Formula & Symmetry & Method & Remark & Heat of formation [eV atom⁻¹] & expt. \\
\hline
Zr2CN & C2/m & DFT-PBEsol & - & -1.5 & - \\
ScAgCuAl intermetallic & F-43m & DFT-r2SCAN & - & -0.4 & - \\
V4CrMn & P4/mmm & PET-OMat-S (machine-learned potential) & - & -0.2 & - \\
FeAsO4 & C2 & DFT-r2SCAN & doubtful: it includes the strain energy of another functional's geometry & -1.4 & FeAsO4 (P21/c): formation enthalpy = -899 kJ/mol, or -1.553 eV/atom (298.15 K, calorimetry) \\
magnesium niobium selenide (Mg3Nb2Se8) & C2/m & r2SCAN-L & doubtful: it includes the strain energy of another functional's geometry & -0.9 & - \\
FePdCu2 intermetallic & I-4m2 & MACE-MPA-0 (machine-learned potential) & - & 0.0 & - \\
Na4ZnBi2 intermetallic & R-3m & vdW-DF-cx & doubtful: it includes the strain energy of another functional's geometry & -0.2 & - \\
ZnGa3 & Cmmm & AM05 & doubtful: it includes the strain energy of another functional's geometry & 0.0 & - \\
In4GeSb2Se & I-42m & vdW-DF2 & - & -0.2 & - \\
silver bismuth selenide (Ag3BiSe4) & C2/m & DFT-PBEsol & - & -0.1 & - \\
CaIn2GeCl6 & R3 & DFT-r2SCAN & - & -1.4 & - \\
Ge6H18F2N2Pd & C2/m & r2SCAN+rVV10 & - & -0.2 & - \\